## MoW in Cmmm, orthorhombic, biaxially strained by -0.75% in the (010) plane
PET-OMAD-S (machine-learned potential) results
V/N: 15 Å3/atom

## O8ScTa2Y in P2, monoclinic, biaxially strained by -1.6% in the (001) plane
DFT-PBEsol results
remark: doubtful
electron effective mass m*: 1.53 m_e

## zinc telluride, [110] axis strained uniaxially by +1.5%
DFT-r2SCAN results
V/N: 29 Å3/atom
experiment: unstrained ZnTe (F-43m): volume 28.08 Å³/atom (diffraction)

## ReW in Pm-3m, cubic
MACE-MPA-0 (machine-learned potential) results
V/N: 15 Å3/atom

## CoSi2W in P4/mmm, tetragonal
PET-OMat-S (machine-learned potential) results
bulk modulus B: 205 GPa

## GaSe in P-6m2
PBE+D3(BJ) results
E_form: -0.6 eV/atom
experiment: formation enthalpy -0.824 eV/atom (298 K)

## HfN4Nb3 in R-3m, rhombohedral, at p = 2 GPa
PET-MAD-S 1.6 (machine-learned potential) results
V/N: 11 Å3/atom

## PbGe2 in P-6m2
rSCAN results
remark: doubtful: it includes the strain energy of another functional's geometry
E_form: 0.2 eV/atom

## niobium(IV) telluride, freestanding sheet
AM05 results
remark: without LO-TO splitting
highest-frequency Γ mode without LO–TO splitting: 251 1/cm

## InGaAlN3 in Imm2, +1.2% biaxial strain in the (001) plane
DFT-PBE results
V/N: 13 Å3/atom

## MnSeTeZn in R-3m, rhombohedral, NM calculation
DFT-r2SCAN results
remark: doubtful: it includes the strain energy of another functional's geometry
energy referenced to the solution from a ferromagnetic initial guess: 2101 meV per Mn atom

## Al2BaHfO6 in R32, rhombohedral, at p = 3 GPa
DFT-PBEsol results
hole effective mass m_h* harmonically averaged over directions: 1.055 m_e